{"compound": "copper silicide (Cu7Si)", "space_group": "Fm-3m", "method": "vdW-DF3-opt1", "remark": "doubtful: the k-mesh, or the interpolation on it, may be too coarse", "density of states within about 0.2 eV of the Fermi level [states/eV per atom]": 0.273}
{"compound": "ZrSi2-type hafnium digermanide", "system": "biaxially strained by +0.75% in the (001) plane", "method": "HSE", "computed band gap [eV]": 0.00, "experiment": "unstrained HfGe2 (Cmcm): band gap = 0 eV (a metal, no gap)"}
{"compound": "KTiF2Cl2", "space_group": "P4/mmm", "method": "PET-OMat-S (machine-learned potential)", "elastic constant C44 [GPa]": 11.00, "Poisson's ratio (Hill average)": 0.287, "longitudinal speed of sound in a polycrystal [km/s]": 5.460, "transverse speed of sound in a polycrystal [km/s]": 2.982, "elastic Debye temperature [K]": 354.9}
{"compound": "AgCu2PSe4", "space_group": "I-42m", "method": "WC", "volume [Å³/atom]": 21.4}
{"compound": "Cu2ZnGeTe4", "space_group": "I-42m", "method": "MACE-MPA-0 (machine-learned potential)", "remark": "without LO-TO splitting", "top optical phonon [cm-1]": 199}
{"compound": "SrScPO", "space_group": "Pmc21", "method": "GGA-PBEsol", "static permittivity": 12.1}
{"compound": "Co2HfV intermetallic", "space_group": "P4/mmm", "method": "TPSS", "density of states within about 0.4 eV of the Fermi level [states/eV per atom]": 0.867, "spin polarisation near the Fermi level [%]": 74.11, "largest spin moment on one atom [μB]": 1.114}
{"compound": "Zr2In intermetallic", "space_group": "I4/mmm", "method": "DFT-LDA", "computed band gap [eV]": 0.00}
{"compound": "dicobalt carbide", "space_group": "Pnnm", "system": "-2.4% uniaxial deformation along [100]", "method": "GGA-PBEsol", "remark": "without LO-TO splitting", "top optical phonon [cm-1]": 720}
{"compound": "lutetium scandium indium nitride (LuSc2InN4)", "space_group": "Pmmm", "method": "GGA-PBEsol", "lowest optical phonon at the zone centre (negative if imaginary) [cm⁻¹]": 110.8, "mean lattice thermal conductivity at 300 K [W/(m K)]": 11.46, "mean lattice thermal conductivity at 300 K with a single isotope of each element [W/(m K)]": 11.47}
{"compound": "potassium silver hafnium fluoride (KAgHfF6)", "space_group": "P312", "method": "GGA-PBEsol", "elastic constant C33 [GPa]": 19.43, "elastic constant C44 [GPa]": 10.10, "Poisson's ratio (Hill average)": 0.343, "longitudinal speed of sound in a polycrystal [km/s]": 2.717, "transverse speed of sound in a polycrystal [km/s]": 1.328, "elastic Debye temperature [K]": 167.8}
{"compound": "sodium lithium antimonide (NaLi2Sb)", "space_group": "R3m", "method": "MACE-MPA-0 (machine-learned potential)", "volume [Å³/atom]": 25.4}
{"compound": "iron thiochromite", "space_group": "C2/m", "method": "PBEsol+DMFT", "largest lasting moment of a d shell in the paramagnet [μB]": 0.822, "largest instantaneous moment of a d shell [μB]": 2.133, "mass enhancement of the quasiparticles": 1.879}
{"compound": "MgZn4Se3Te2", "space_group": "Cm", "system": "+2% (001) biaxial strain, out-of-plane dimension fixed", "method": "GGA-PBEsol", "computed band gap [eV]": 1.07}
{"compound": "cobalt hafnium niobium silicide (Co4HfNbSi4)", "space_group": "Cmmm", "system": "+2.4% strain along the [100] axis, no transverse cell relaxation", "method": "MACE-MPA-0 (machine-learned potential)", "energy relative to the unstrained cell [meV/atom]": 7.681, "uniaxial stress, positive in tension [GPa]": 7.473}
{"compound": "gold aluminum sulfide (AuAlS2)", "space_group": "I-42d", "method": "PET-OMat-S+D3(BJ) (machine-learned potential)", "volume [Å³/atom]": 20.5}
{"compound": "strontium gold silicide (SrAu2Si2)", "space_group": "I4/mmm", "system": "with the lattice vectors of SrCu2Si2", "method": "DFT-LDA", "computed band gap [eV]": 0.00}
{"compound": "BaMgS2O8", "space_group": "R-3", "system": "biaxially strained by -1.2% in the (10-10) plane", "method": "r²SCAN+D3(BJ)-ATM", "computed smallest direct gap [eV]": 7.138}
{"compound": "magnesium monosulfide", "space_group": "P42/mnm", "method": "PET-OMAD-S (machine-learned potential)", "volume [Å³/atom]": 23.5, "experiment": "MgS (Fm-3m): volume = 17.61 Å³/atom (diffraction)"}
{"compound": "MoNi5 intermetallic", "space_group": "Cmmm", "method": "GGA-PBEsol", "remark": "without LO-TO splitting", "top optical phonon [cm-1]": 274}
{"compound": "LiYSeTe", "space_group": "R3m", "method": "PET-MAD-S 1.6 (machine-learned potential)", "energy of formation [eV/atom]": -1.75}
{"compound": "cesium thallium fluoride (Cs4TlF5)", "space_group": "I4", "method": "r²SCAN", "remark": "without LO-TO splitting", "top optical phonon [cm-1]": 223}
{"compound": "scandium hafnium oxide (Sc2HfO4)", "space_group": "Cmmm", "method": "r²SCAN", "density [g/cm³]": 6.353, "mean distance to the nearest neighbour [Å]": 2.149, "lattice constant a [Å]": 6.261, "lattice constant b [Å]": 8.791, "lattice constant c [Å]": 3.157, "mean distance from the O site to its first shell of neighbours [Å]": 2.186}
{"compound": "platinum indium germanide (Pt6InGe)", "space_group": "P4/mmm", "method": "DFT-LDA", "remark": "doubtful: it includes the strain energy of another functional's geometry", "energy of formation [eV/atom]": -0.33}